{"compound": "ZnAgN", "space_group": "F-43m", "method": "MACE-MPA-0 (machine-learned potential)", "enthalpy of formation [eV/atom]": 0.73}
{"compound": "Ca3Ag", "space_group": "Pm-3m", "method": "DFT-r2SCAN", "remark": "doubtful: it includes the strain energy of another functional's geometry", "enthalpy of formation [eV/atom]": 0.01}
{"compound": "In3Pd2", "space_group": "P-3m1", "method": "PET-OMAD-S (machine-learned potential)", "enthalpy of formation [eV/atom]": -0.50, "expt.": "formation enthalpy = -285 kJ/mol, or -0.5908 eV/atom (300 K, high-temperature direct drop calorimetry)"}
{"compound": "NbTiGe", "space_group": "P3m1", "method": "PET-MAD-S 1.6 (machine-learned potential)", "remark": "doubtful: it relaxed to a cell whose proportions differ from the given one's by over 8%", "enthalpy of formation [eV/atom]": -0.11}
{"compound": "BiMgHg", "space_group": "P4/nmm", "method": "DFT-PBE", "remark": "doubtful: it includes the strain energy of another functional's geometry", "enthalpy of formation [eV/atom]": -0.08}
{"compound": "cubic Laves phase Au2Na", "method": "DFT-PBEsol", "enthalpy of formation [eV/atom]": -0.32}
{"compound": "LiCaF3", "space_group": "Pm-3m", "method": "r2SCAN+D3(BJ)", "remark": "doubtful: it includes the strain energy of another functional's geometry", "enthalpy of formation [eV/atom]": -3.67}
{"compound": "ScInN2", "space_group": "P4/mmm", "method": "DFT-r2SCAN", "enthalpy of formation [eV/atom]": -1.03}
{"compound": "Ag2InAu", "space_group": "P4/mmm", "method": "DFT (LDA)", "enthalpy of formation [eV/atom]": -0.11}
{"compound": "Al3NiCoRu", "space_group": "P4mm", "method": "SevenNet-0 (machine-learned potential)", "enthalpy of formation [eV/atom]": -0.70}
{"compound": "D022 Al3Nb", "method": "PET-OMAD-S (machine-learned potential)", "enthalpy of formation [eV/atom]": -0.42}
{"compound": "Ti2CN", "space_group": "P-6m2", "method": "vdW-DF2", "enthalpy of formation [eV/atom]": -1.39}